Calculated properties

formula; symmetry; system; lab value; method; remark; result
YbTa2O6; P-31m; -; -; DFT (r2SCAN); -; magnetic moment 0.00 μB per atom
Ni3Fe3O8; Imm2; -; -; r²SCAN+U; -; "density 5.43 g/cm³; energy above competing phases 40 meV/atom"
Lu2HgF8; Cm; -; -; DFT (r2SCAN); -; "density 8.53 g/cm³; cohesive energy 5.06 eV/atom"
Y3O3ICl2; C2/m; -; -; r²SCAN+rVV10; -; volume 21.2 Å³ per atom
half-Heusler LiMgSb; F-43m; -; -; DFT-PBE; -; "density 3.43 g/cm³; cohesive energy 2.51 eV/atom"
NaBF4; C2221; -; NaBF4 (Cmcm): volume 12.11 Å³/atom (diffraction); DFT-PBE; -; volume 21.7 Å³ per atom
Li4BeO3; C2221; -; -; hybrid DFT (HSE06); -; calculated band gap 7.18 eV
NiTc2O6; P42/mnm; double counting: following, kelvin: 600; -; PBEsol+DMFT at 600 K; -; magnetic ions' share of the states at the poorer edge of that gap 0.0 %
HfVAl; R-3m; no spin; -; DFT (r2SCAN); -; volume 16.8 Å³ per atom
Cu2Cr2B2O11; C2/m; -; -; DFT-PBE; -; magnetic moment 0.00 μB per atom
LiMnCr3S6; C2; -; -; DFT (r2SCAN); -; "largest atomic moment 4.31 μB; magnetisation 0.86 T; lead of parallel spins over the best other order 3 meV per magnetic atom"
Ba4NI3Cl2; P1; -; -; r²SCAN+rVV10; -; "density 4.41 g/cm³; cohesive energy 4.14 eV/atom"
GdLu2AlC; P4/mmm; -; -; DFT (r2SCAN); -; shear modulus 73.1 GPa
MgTeO3·6H2O; R3; -; -; r²SCAN+D3; -; magnetic moment 0.00 μB per atom
BaCuB2O5; C2; -; -; DFT (r2SCAN); the magnetic order is undecided; magnetic moment 0.11 μB per atom
HfMoO4(TeO3); P21/m; -; -; r²SCAN+D4; -; "density 5.08 g/cm³; energy above competing phases 25 meV/atom"
CuMoCl4; P-1; -; -; r²SCAN+rVV10; -; magnetic moment 0.00 μB per atom
KSi3AsSe5; Cm; -; -; hybrid DFT (HSE06); -; calculated least direct gap 2.39 eV
EuYbPCl; R3m; -; -; DFT (r2SCAN); -; "shear modulus 29.2 GPa; Young's modulus 70 GPa"
Lu2Co15Cu2; R-3m; -; -; DFT (r2SCAN); -; calculated band gap 0.00 eV
SmTaO4; P2/c; -; SmTaO4 (C2/c): optical gap 3.68 eV (diffuse reflectance); hybrid DFT (HSE06); 4f levels left out; calculated least direct gap 6.18 eV
Gd3Ag2In; P-3m1; -; -; DFT (r2SCAN); -; bulk modulus 63 GPa
KHF2; C2; -; -; hybrid DFT (HSE06); -; calculated least direct gap 9.30 eV
Cs2BaI4; I-42d; -; -; DFT (r2SCAN); -; volume 48.7 Å³ per atom